According to DFT-PBEsol, RbCdInI4Br2 (C2) (+0.75% isotropic strain within the (001) plane) has a volume of 41 Å³ per atom.

According to DFT-r2SCAN, Ca4Ir4Ga2SiGe (I4mm) has a volume of 20 Å³ per atom.

According to DFT-r2SCAN, Cd6S2SeTe3 (P3m1) has a volume of 31 Å³ per atom.

At the PET-OMAD-S (machine-learned potential) level, MgCd5ZnTe7 (R3m) ([11-20] axis strained uniaxially by +2%) shows a volume of 33 Å³ per atom.

At the SOGGA11 level, Ni3Ga (I4/mmm) (-1.5% uniaxial strain along [110]) shows a volume of 12 Å³ per atom.

According to DFT-r2SCAN, Y2AuIr (Fm-3m) has a volume of 21 Å³ per atom.

At the AM05 level, ScP (P63/mmc) (started as wurtzite) shows a volume of 22 Å³ per atom. In the lab, ScP (Fm-3m) shows a volume of 18.74 Å³/atom (diffraction).

According to SevenNet-0 (machine-learned potential), Ti7Te (Fm-3m) (at a pressure of 9 GPa) has a volume of 16 Å³ per atom.

According to MACE-MPA-0+D3(BJ) (machine-learned potential), Ga2Al3P5 (Cm) ([100] axis strained uniaxially by +0.75%) has a volume of 20 Å³ per atom.

According to r²SCAN+rVV10, CdBi2S4 (R-3m) ([1-100] axis strained uniaxially by +1.5%) has a volume of 24 Å³ per atom.

According to DFT-r2SCAN, Li2CdSiSe3Te (Cm) has a volume of 25 Å³ per atom.

At the DFT-PBEsol level, LaPtGa2 (Cmmm) (-4.5% isotropic strain within the (010) plane) shows a volume of 20 Å³ per atom.